Computed values

## Ba4Ge3O10 (I4/mmm)
DD-r2SCANH+SOC results
calculated minimum direct band gap: 2.860 eV

## KHI2 (#140), under biaxial strain of -1.5% in the (001) plane
DD-r2SCANH results
calculated minimum direct band gap: 6.008 eV

## HgAg2Cl2Br2 (#5)
SCAN results
calculated minimum direct band gap: 1.479 eV

## ordered GaTe0.5Se0.5 (#160), under biaxial strain of +1.5% in the (0001) plane
HSE06+D3 results
calculated minimum direct band gap: 1.032 eV
strain energy per atom: 3.637 meV atom⁻¹
mean in-plane stress σ_∥ (positive = tensile): 1.456 GPa
expt.: GaTe0.5Se0.5 (alloy, monoclinic, C2/m): band gap 1.8 eV (nanostructure, photoluminescence)